DFT results

Crystal  Space group  Case  lab value  Theory  Bulk elastic modulus [GPa]
R-phase bismuth ferrite  -  -  bulk modulus = 100 GPa (powder, synchrotron XRD in a diamond anvil cell at room temperature)  PBE+D3, Reuss's bound, as under hydrostatic pressure  103
beta-palladium hydride  -  -  bulk modulus = 130 GPa (298 K, DAC XRD compression)  HSE06  188
fluorite CdF2  Fm-3m  -  bulk modulus = 106 GPa  RPBE  79
palladium cobaltate delafossite  -  -  bulk modulus = 224 GPa (3-layer polytype, powder, high-pressure XRD to 10 GPa)  r2SCANh, Reuss's bound, as under hydrostatic pressure  230
GdCOB (Ca4GdO(BO3)3)  Cm, monoclinic  -  -  optB86b-vdW  104
inverse spinel nickel ferrite  Imma, orthorhombic  structure optimized with r2SCAN+U  NiFe2O4 (trevorite, Fd-3m): bulk modulus = 182.3 GPa (adiabatic, ultrasonic)  RPA  187
LiCrGe2O6  P21/c  -  -  PBE+U  96
zinc blende ZnS  -  -  bulk modulus = 77.1 GPa  AM05  76
cobalt ferrite (CoFe2O4)  Imma, orthorhombic  -  CoFe2O4 (inverse spinel, Fd-3m): bulk modulus = 179.4 GPa (298 K, reciprocal of compressibility)  r2SCAN+U  193
cubic Sc2O3  Ia-3  -  bulk modulus = 154 GPa  revPBE+D3  172
NaOsO3  Pnma, orthorhombic  -  bulk modulus = 152 GPa (orthorhombic perovskite, synchrotron XRD compression to 41 GPa)  LDA  170
orthorhombic calcium zirconate  -  -  bulk modulus = 154 GPa (GdFeO3-type perovskite, isothermal, from high-pressure compression)  HSE06+D3  172
hcp ruthenium  P63/mmc, hexagonal  -  bulk modulus = 319.1 GPa (hcp, powder, 300 K, XRD compression curve to 151 GPa)  PET-OMAD, Reuss's bound at 300 K, on a structure that the potential relaxed and DFT didn't  318
tetraberyllium boride (Be4B)  P4/nmm, tetragonal  -  bulk modulus = 123 GPa (298 K, adiabatic)  revTPSS  140
UO2  Fm-3m  -  bulk modulus = 209 GPa (uraninite, 298 K, adiabatic)  r2SCAN+rVV10  204
face-centered cubic iridium  -  -  bulk modulus = 370 GPa (polycrystal, 298 K)  HSE06+D3  439